compound; space group; case; method; remark; result; experiment
monoclinic WTi3; P2_1/m, No. 11; -; r²SCAN; -; "density 8.09 g/cm³; energy above competing phases 69 meV/atom; cohesive energy 5.46 eV/atom; states at Fermi level 1.42 per eV per atom"; -
rhombohedral Co5Ti4Mg; R-3m, No. 166; -; r²SCAN; -; bulk modulus 149 GPa; -
antiperovskite Li3OBr; -; -; r²SCAN; -; energy of formation -1.8 eV per atom; -
tetragonal Al2Au7Ag; I4/mmm, No. 139; (110)-oriented surface; r²SCAN; perhaps lowered by a distortion; surface energy 0.9 J/m²; -
rhombohedral Cr3Zn3O8; R-3m, No. 166; -; HSE06; -; "calculated least direct gap 0.44 eV; density 5.49 g/cm³; energy above competing phases 73 meV/atom"; -
cubic WNa2O4; -; -; r²SCAN; -; net moment 0.0 μB per atom; -
trigonal CaLi2O2; P-3m1, No. 164; -; r2SCAN+rVV10; -; energy of formation -2.5 eV per atom; -
monoclinic Cr2FeLi3O6; C2/m, No. 12; -; r2SCAN+U; -; net moment 0.0 μB per atom; -
MAX-phase GaMn2C; -; -; PBEsol+DMFT at 600 K with a fixed double counting; -; magnetic ions' share of the states at the poorer edge of the gap by DMFT, taken as 0 if there is no gap or a wide band sets it 0.00 %; -
monoclinic LaBaF5; C2/c, No. 15; -; r²SCAN; -; bulk modulus 65 GPa; -
tetragonal Co9Si4B2; I-42m, No. 121; (321)-oriented surface; r²SCAN; -; surface energy 2.5 J/m²; -
tetragonal ZnCu2Cl4; I-42m, No. 121; (001)-oriented surface; r²SCAN; -; surface energy 0.2 J/m²; -
Ti3C2N; Immm; (103) surface; r²SCAN; -; surface energy 1.6 J/m²; -
orthorhombic perovskite HfCdO3; -; -; r²SCAN; -; net moment 0.0 μB per atom; -
orthorhombic Cu6La5; Cmmm, No. 65; -; r²SCAN; -; "shear modulus 11 GPa; Young's modulus 31 GPa"; -
tetragonal AgSrF4; I4/mcm, No. 140; -; r²SCAN; -; energy of formation -2.8 eV per atom; -
gamma′-AlCu3; -; (001)-oriented surface; r²SCAN; -; surface energy 1.4 J/m²; -
MgBeSi2P4; I-4; -; r²SCAN; -; "density 2.36 g/cm³; energy above competing phases 54 meV/atom; cohesive energy 3.98 eV/atom"; -
HfNiH3; Cmcm; -; r²SCAN; -; energy of formation -0.4 eV per atom; -
Ca2GaGeN; P21/m; (301) surface; r²SCAN; -; surface energy 0.8 J/m²; -
monoclinic MnCa4O5; C2/m, No. 12; double counting: following, bands: pbesol, kelvin: 600; PBEsol+DMFT at 600 K; -; "magnetic ions' share of the states at the poorer edge of the gap by DMFT, taken as 0 if there is no gap or a wide band sets it 22 %; mean lasting moment of the Mn atoms by DMFT 4.87 μB"; -
Y10NiAl3; P63/mmc; (21-30) surface; r²SCAN; -; work function 3.4 eV; -
trigonal Pt2SrO6; P-31m, No. 162; -; r²SCAN; -; "density 7.49 g/cm³; energy above competing phases 52 meV/atom; cohesive energy 4.48 eV/atom; states at Fermi level 0.13 per eV per atom"; -
ilmenite-type TiMgO3; -; -; r²SCAN; -; energy of formation -3.2 eV per atom; formation enthalpy -1570 kJ/mol (298 K, Kubaschewski's thermochemical tables)
GdNi2P2; I4/mmm; -; r²SCAN; -; "density 7.91 g/cm³; energy above competing phases -15 meV/atom; cohesive energy 5.09 eV/atom; states at Fermi level 0.31 per eV per atom"; -
L12 GaNi3; -; (111)-oriented surface; r²SCAN; -; surface energy 1.8 J/m²; -
monoclinic RuCeGe5; C2/m, No. 12; -; r²SCAN; -; energy of formation -0.3 eV per atom; -
orthorhombic K2S3O6; Pnma, No. 62; (100)-oriented surface; r²SCAN; -; surface energy 0.2 J/m²; -
rhombohedral Pd3Cs2; R-3m, No. 166; -; r²SCAN; -; calculated band gap 0.0 eV; -
orthorhombic VCrMgO4; Imma, No. 74; -; r2SCAN+U; -; net moment 0.1 μB per atom; -
trigonal GeSb4Te7; -; -; r2SCAN+rVV10; -; bulk modulus 34 GPa; -
SnGeO4; Cmmm; -; PBEsol; -; bulk modulus 210 GPa; -